Within DFT-PBEsol, Cd₂MgSe₃ in Imm2 is found to have a calculated lowest direct bandgap of 1.109 eV.
GaCdS₂Cl in P2/m was studied in DFT (r2SCAN), where its calculated lowest direct bandgap equals 1.149 eV.
AlGaB₂N₄ in P-6m2 was studied in PBE+D3(BJ), where its calculated lowest direct bandgap equals 2.248 eV.
Within DFT (LDA), a freestanding sheet of TiZrPtS₆ (on the lattice of HfZrTiS6) is found to have a calculated lowest direct bandgap of 1.180 eV.
Within hybrid DFT (HSE06), GaIn₃Se₃S in P3m1 (+1% biaxial strain in the (0001) plane, other dimensions held) is found to have a calculated lowest direct bandgap of 1.078 eV.
Within r²SCANh, ordered Sc₀.₅In₀.₅N in Pm (+3% uniaxial strain along [100]) is found to have a calculated lowest direct bandgap of 2.655 eV.
alpha-calcium fluoride was studied in DFT (r2SCAN), where its calculated lowest direct bandgap equals 8.311 eV. In experiments on CaF2 (Fm-3m), the smallest direct gap is 12.1 eV (far-UV reflectance).
Within HSE06@PBE, Mo2SSe2Te in P21/m is found to have a calculated lowest direct bandgap of 1.762 eV.
B₅P₃As₂ in R3m was studied in DFT-PBEsol, where its calculated lowest direct bandgap equals 2.539 eV.
GaAlAsSb in P3m1 (at 1.5 GPa) was studied in HSE06@PBE, where its calculated lowest direct bandgap equals 0.944 eV.
Within DFT-PBE, MgZnO2 in P-4m2 (-2% biaxial strain in the (001) plane) is found to have a calculated lowest direct bandgap of 2.087 eV. In the lab, MgZnO2 (alloy, P63mc) shows a band gap of 4.5 eV (film).
In2GeSiO7 in Cm (-1% uniaxial strain along [010]) was studied in DFT (LDA), where its calculated lowest direct bandgap equals 2.363 eV.